DFT results

Li2O [P4_2/mnm], under biaxial strain of -2.4% in the (110) plane by HSE06+BSE -> binding energy of the lowest direct exciton 0.667 eV, refractive index at 589 nm with excitons 1.844 [observed: unstrained Li2O (antifluorite (C1), Fm-3m): refractive index 1.644 (at 589 nm)]
CsH2N [Cm], under biaxial strain of +2% in the (100) plane, other dimensions fixed by r2SCAN meta-GGA -> mean distance to the nearest neighbour 1.516 Å, shortest distance from Cs to its first shell of neighbours 2.991 Å, longest distance from Cs to its first shell of neighbours 3.625 Å
Nb2MoRu [P4/mmm] by r2SCAN meta-GGA -> formation energy -0.3 eV per atom
Hf3MnO [Pm-3m] by GGA-PBEsol -> lowest optical phonon at the zone centre (negative if imaginary) 105.4 cm⁻¹
Ti2Pt2Ni2InAl [P-4m2], at 9 GPa by MACE-MPA-0 (machine-learned potential) (remark: without LO-TO splitting) -> highest zone-center phonon frequency 351 cm⁻¹
Ag2MgGeSeTe3 [Cm] by GGA-PBEsol (remark: without LO-TO splitting) -> highest zone-center phonon frequency 253 cm⁻¹
In2GaTe3 [P-3m1], under biaxial strain of +1% in the (0001) plane by vdW-DF2 -> calculated band gap 0.0 eV
Cd5SSe3Te [I4mm] by SOGGA -> volume 23 Å³ per atom
RbLi2AsBr6 [R-3] by DFT-LDA -> volume 30 Å³ per atom
α-cristobalite SiO2 [P4_12_12] by r2SCAN meta-GGA -> volume 14 Å³ per atom [observed: volume 14.36 Å³/atom (301 K, diffraction)]
In4AlN2As3 [R3m], cell parameters taken from Ga4AlN2As3 by r2SCAN meta-GGA -> mean distance to the nearest neighbour 2.221 Å, mean distance from the In site to its first shell of neighbours 2.289 Å
HgMg3Se3Te [P3m1], under biaxial strain of +2.4% in the (11-20) plane, other dimensions fixed by HSE06 hybrid DFT -> lowest optical phonon at the zone centre (negative if imaginary) 28.26 cm⁻¹
Ir2ZnAl [P4/mmm] by PET-OMat-S (machine-learned potential) -> volume 14 Å³ per atom
Ag3NbSe3Te [R3m] by GGA-PBEsol -> static dielectric constant 7
FrCsAt2 [P4/mmm], under biaxial strain of -1.6% in the (001) plane by GGA-PBEsol -> energy relative to the unstrained cell 2.017 meV/atom, mean in-plane stress, positive in tension -0.410 GPa
Ag3TiF7 [R3m], uniaxially strained by -2% along [11-20] by rev-vdW-DF2 -> calculated smallest direct gap 1.516 eV
MgAg2SiS4 [I-4] by GGA-PBEsol -> elastic constant C13 59.15 GPa, elastic constant C33 82.51 GPa, elastic constant C44 21.28 GPa, Poisson's ratio (Hill average) 0.378, longitudinal speed of sound in a polycrystal 4.822 km/s, transverse speed of sound in a polycrystal 2.133 km/s
YSc3C2Se2 [P3m1] by GGA-PBEsol (remark: doubtful) -> resistivity at 300 K 70 μΩ cm
In3Al2P4Sb [Imm2] by r2SCAN meta-GGA -> formation energy -0.4 eV per atom
GaB2N2Sb [P3m1] by r2SCAN+rVV10 -> formation energy 0.1 eV per atom
CuAgCdGeS3Se [P1] by LC-ωPBE -> bulk modulus 73 GPa
Sr4Ag2N [I4/mmm] by GGA-PBEsol (remark: without LO-TO splitting) -> highest zone-center phonon frequency 277 cm⁻¹
SrCaRh4Sn4 [Cmmm], uniaxially strained by -1.5% along [001] by r2SCAN meta-GGA -> longest distance from Sn to its first shell of neighbours 2.959 Å, mean transverse strain 0.424 %
Al5N2P3 [R3m] by DFT-LDA -> volume 16 Å³ per atom